B3LYP run on GaAl₂N₃ [Imm2] finished: calculated band gap = 5.11 eV [measured: GaAl2N3 (alloy, P63mc): band gap 4.87 eV (film, optical transmittance and reflectance)]